{"compound": "orthorhombic In2Ga2SeTe3", "space_group": "Fmm2", "system": "-1.5% biaxial strain in the (100) plane", "method": "MACE-MPA-0 (machine-learned potential)", "E(ε) − E(0) [meV atom⁻¹]": 1.449, "average in-plane stress (tensile positive) [GPa]": -0.537}
{"compound": "Cd4ZnSe4Te", "space_group": "R3m", "system": "+2% uniaxial strain along [0001]", "method": "GGA-PBE", "c-axis lattice parameter [Å]": 54.95, "volumetric mass density [g cm⁻³]": 5.304, "average nearest-neighbor distance [Å]": 2.654, "shortest Cd nearest-neighbour distance [Å]": 2.686, "distance from Cd to its farthest first-shell neighbor [Å]": 2.877, "mean transverse normal strain [%]": -0.585}
{"compound": "rhombohedral YGaAl2O6", "space_group": "R32", "method": "HSE06@PBE", "computed direct gap E_g,dir [eV]": 4.487}
{"compound": "tetragonal CsPbBrCl2", "space_group": "P4/mmm", "system": "+2.25% uniaxial strain along [001], other dimensions held", "method": "GGA-PBEsol", "average nearest-neighbor distance [Å]": 3.083, "shortest Cs nearest-neighbour distance [Å]": 3.972, "distance from Cs to its farthest first-shell neighbor [Å]": 4.122}
{"compound": "orthorhombic Li2MnSiO4", "space_group": "Fmm2", "system": "+1% biaxial strain in the (100) plane", "method": "r²SCAN", "largest single-site spin moment (m_max) [μ_B]": 4.351}
{"compound": "hexagonal ordered W0.5Mo0.5Se2", "space_group": "P-6m2", "method": "GW (G0W0 from PBEsol)", "computed direct gap E_g,dir [eV]": 1.763, "experiment": "W0.5Mo0.5Se2 (alloy, P63/mmc): smallest direct gap 1.56 eV (optical absorption at room temperature)"}
{"compound": "trigonal ordered InP0.5Sb0.5", "space_group": "P3m1", "system": "-0.5% biaxial strain in the (0001) plane", "method": "DFT-LDA", "lattice parameter along the a axis [Å]": 4.308, "c-axis lattice parameter [Å]": 7.181, "volumetric mass density [g cm⁻³]": 5.501, "average nearest-neighbor distance [Å]": 2.595, "shortest Sb nearest-neighbour distance [Å]": 2.723, "distance from Sb to its farthest first-shell neighbor [Å]": 2.795}
{"compound": "monoclinic WReS3Te", "space_group": "P21/m", "method": "DFT-LDA", "remark": "doubtful: it includes the strain energy of another functional's geometry", "enthalpy of formation [eV/atom]": -0.55}